Simulation summary

DFT-PBEsol run on face-centered cubic cobalt finished: elastic stiffness constant C12 = 196.3 GPa, elastic stiffness constant C44 = 163.7 GPa, largest local spin magnetic moment μ_spin = 1.585 Bohr magnetons; vs lab value: C12 160 GPa (298 K), C44 92 GPa (298 K); Co (cubic close-packed (fcc), nanocrystalline, Fm-3m): ordered moment 1.8 μB (film, 21.6 nm, for Co, 300 K, SQUID magnetometry)
AM05 run on gamma-nickel finished: elastic stiffness constant C12 = 187.6 GPa, elastic stiffness constant C44 = 159.7 GPa, largest local spin magnetic moment μ_spin = 0.680 Bohr magnetons, ν_H = 0.289, speed of sound (longitudinal, polycrystalline) = 6.411 km s⁻¹, isotropic aggregate V_S = 3.492 km s⁻¹; vs lab value: C12 154.9 GPa (single crystal, 300 K), C44 122 GPa (fcc, single crystal), ordered moment 0.62 μB (for Ni, neutron scattering), Poisson's ratio 0.3 (annealed), longitudinal speed of sound 5630 m/s (from measured elastic properties), transverse speed of sound 3 km/s (approximate)